| compound | symmetry | system | theory | mean atomic volume [Å^3/atom] | observed |
|---|---|---|---|---|---|
| Zn₃S₂Se | R3m, No. 160 | +1.5% biaxial strain in the (0001) plane | PBEsol | 21 | - |
| ordered AgIn₀.₅Al₀.₅SSe | P1, No. 1 | - | LDA | 23 | - |
| Cu2ZnHfSe4 | I-4 | - | PBEsol | 22 | - |
| ordered In₂S₀.₅Se₀.₅ | C2/m, No. 12 | - | HSE06 | 27 | - |
| NbWMo₂ | P4/mmm, No. 123 | - | LDA | 16 | - |
| CaIn₂SnO₆ | R3, No. 146 | -0.75% biaxial strain in the (10-10) plane | LDA | 13 | - |
| MnNbPt₂ | P4/mmm, No. 123 | - | LDA | 14 | - |
| YTiIr2 | P4/mmm | - | PBEsol | 17 | - |
| AlB2-type MgB2 | P6/mmm | - | HSE06 | 10 | volume 9.68 Å³/atom (diffraction) |
| MnIn | P4/mmm, No. 123 | - | TM | 17 | - |
| magnesium germanium nitride | P3m1, No. 156 | - | r2SCAN | 12 | - |
| ordered YSb₀.₂As₀.₈ | Immm, No. 71 | - | SevenNet-l3i5 (machine-learned potential) | 26 | - |
| Nb₂H | C222, No. 21 | - | r2SCAN | 13 | - |
| ordered Zr₀.₅Ti₀.₅C | P4/mmm, No. 123 | - | r2SCAN | 12 | - |
| V₂Al₃ | C2/m, No. 12 | +1% uniaxial strain along [001] | PBEsol | 14 | - |
| Zr₂PtNiGe₂ | R3m, No. 160 | - | LDA | 18 | - |